## Ge2CO6 in C222
HSE06@PBE results
computed smallest direct gap: 5.356 eV

## Al4PAs2Sb in Pmm2, +3% biaxial strain in the (001) plane
GW (G0W0 from PBE) results
computed smallest direct gap: 1.442 eV

## Zr3Si3N8 in C2, P = 12 GPa
r2SCAN results
computed smallest direct gap: 1.912 eV

## normal spinel magnesium aluminate, (001) biaxial strain, ε = -1%
HSE06@PBE results
computed smallest direct gap: 7.158 eV

## CdZnSn2O6 in R3
PBE0@PBE results
computed smallest direct gap: 3.451 eV

## GeBi4Te7 in P-3m1, P = 4 GPa
rev-vdW-DF2 results
computed smallest direct gap: 0.296 eV
measured: GeBi4Te7 (layered, alternating Bi2Te3 quintuple and GeBi2Te4 septuple layers, PbBi4Te7 type, P-3m1) at ambient pressure: band gap 0.17 eV (single crystal, 23 K, ARPES)

## Zn4TeSe3 in P-43m, P = 2 GPa
HSE06@PBE results
computed smallest direct gap: 1.959 eV

## Sn3Ge3N8 in C2
HSE06@PBE results
computed smallest direct gap: 1.879 eV

## Li2H2OS in Pm
PBEsol results
computed smallest direct gap: 3.400 eV

## lanthanum tantalate in Cmmm
PBE results
computed smallest direct gap: 2.800 eV

## CdI2-type zirconium diselenide
HSE06 results
computed smallest direct gap: 1.794 eV
measured: smallest direct gap 1.61 eV

## YAlN2 in R-3m
HSE06 results
computed smallest direct gap: 3.303 eV

## SiSSe in P3m1
PBE+D3(BJ) results
computed smallest direct gap: 1.445 eV

## CsLaS2 in R-3m, (0001) biaxial strain, ε = +1%
PBEsol results
computed smallest direct gap: 2.511 eV

## hexagonal diamond (carbon)
PBE results
computed smallest direct gap: 4.989 eV
measured: C (diamond, Fd-3m): smallest direct gap 7.3 eV (Γ25'v to Γ15c)

## GaAlAsSb in R3m
LDA results
remark: doubtful: the gap is so narrow that the bands may be crossed or inverted
computed smallest direct gap: 0.116 eV

## Sn2ZrTiO6 in Pmm2, in the Pb2ZrTiO6 lattice
HSE06 results
computed smallest direct gap: 2.692 eV

## γ-silver iodide, (001) biaxial strain, ε = +1.5%
PBEsol+D3 results
computed smallest direct gap: 1.169 eV
measured: unstrained AgI (sphalerite, F-43m): band gap 2.82 eV (300 K, direct)

## KPb2AsF2 in P-6m2, P = 2 GPa
revPBE results
computed smallest direct gap: 1.227 eV

## gallium arsenide, (001) biaxial strain, ε = -2.4%
HSE06@PBE results
computed smallest direct gap: 1.004 eV
measured: unstrained GaAs (cubic, F-43m): band gap 1.42 eV (direct)

## cubic potassium cadmium fluoride, P = 6 GPa
GW (G0W0 from PBE) results
computed smallest direct gap: 8.546 eV

## ScGa2Al3N6 in C2/m
PBE0 results
computed smallest direct gap: 5.106 eV

## Li2TaNbO6 in Pmm2
HSE06@PBE results
computed smallest direct gap: 3.973 eV

## ZrTiO4 in Cmmm
vdW-DF results
computed smallest direct gap: 2.093 eV
measured: ZrTiO4 (alloy, Pbcn): band gap 3.65 eV (diffuse reflectance at room temperature)

## hafnium oxide in C2/m, +1.6% biaxial strain in (100), no Poisson relaxation
PBE results
computed smallest direct gap: 4.975 eV
measured: unstrained HfO2 (monoclinic, P21/c): smallest direct gap 5.61 eV (powder, 300 K, diffuse reflectance)

## germanium monosulfide, nanosheet
HSE06@PBE results
computed smallest direct gap: 2.051 eV

## barium indium niobate in P4/mmm, (001) biaxial strain, ε = +2%
PBE+rVV10L results
computed smallest direct gap: 1.379 eV

## HfZrBr8 in P2
PBE+D3(BJ) results
computed smallest direct gap: 2.797 eV

## hexagonal lanthanum chloride in P6_3/m, P = 4 GPa
r2SCAN results
computed smallest direct gap: 4.614 eV
measured: LaCl3 (P63/m) at ambient pressure: optical gap 6.53 eV (10 K, luminescence excitation spectrum)

## barium selenate in F-43m
HSE06@PBE results
computed smallest direct gap: 5.245 eV

## Sn2S3Se in Ima2, +1% biaxial strain in (001), no Poisson relaxation
HSE06@PBE results
computed smallest direct gap: 1.537 eV

## KLaTi2O6 in P4/mmm, (001) biaxial strain, ε = -1.6%
AM05 results
computed smallest direct gap: 2.054 eV